Calculated properties

With MACE-MPA-0 (machine-learned potential), we obtain for nickel silver germanide (Ni$_2$AgGe) (P4/mmm, no. 123) a V/N of 13.3 Å³/atom.
Calculations on Ca$_2$Na$_2$PAs (P4mm, no. 99) with PBEsol yield a V/N of 28.6 Å³/atom.
With MS-PBEl, we obtain for intermetallic CdZrCu$_4$ (F$\bar{4}$3m, no. 216) a V/N of 14.3 Å³/atom.
Calculations on Cd$_7$S$_5$Te$_2$ (R3m, no. 160) with PET-MAD-S 1.6 (machine-learned potential) yield a V/N of 27.9 Å³/atom.
With HSE06, we obtain for VCr3B2 (Fmm2) a V/N of 9.3 Å³/atom.
With PBEsol, we obtain for Al$_2$In$_2$N$_3$P (Cm, no. 8) (uniaxially strained by +1% along [001]) a V/N of 15.1 Å³/atom.
Calculations on scandium indium oxide (ScInO$_3$) (Pnma, no. 62) with SevenNet-0+D3(BJ) (machine-learned potential) yield a V/N of 12.1 Å³/atom.
Calculations on intermetallic LaAgAu$_3$In (R3m, no. 160) with r2SCAN yield a V/N of 21.2 Å³/atom.
With PET-MAD-S 1.6 (machine-learned potential), we obtain for intermetallic NbRuZn$_2$ (P4/mmm, no. 123) a V/N of 14.7 Å³/atom.
With rev-vdW-DF2, we obtain for KTaO3 (Pm-3m) a V/N of 12.9 Å³/atom. When KTaO3 (Pm-3m) is measured, the volume is 12.69 Å³/atom (298 K, diffraction).
Calculations on strontium gold antimonide (Sr$_2$AuSb) (Amm2, no. 38) with PET-OMat-S (machine-learned potential) yield a V/N of 32.6 Å³/atom.
With MACE-MPA-0 (machine-learned potential), we obtain for strontium hafnium oxide (SrHfO$_3$) (R$\bar{3}$c, no. 167) a V/N of 14.0 Å³/atom.
Calculations on magnesium carbide (Mg$_2$C$_3$) (Pnnm, no. 58) (-2.4% biaxial strain parallel to (001)) with vdW-DF yield a V/N of 12.9 Å³/atom.
Calculations on Si$_2$Ge$_3$C (Imm2, no. 44) (pressure: 5 GPa) with GFN1-xTB (tight binding) yield a V/N of 18.5 Å³/atom.
Calculations on AgIn2PSe2 (I-4m2) (+1% biaxial strain in the (001) plane) with PET-MAD-S 1.6 (machine-learned potential) yield a V/N of 27.4 Å³/atom.
With PBEsol, we obtain for intermetallic Fe$_2$Al$_3$Ga (C2, no. 5) a V/N of 12.5 Å³/atom.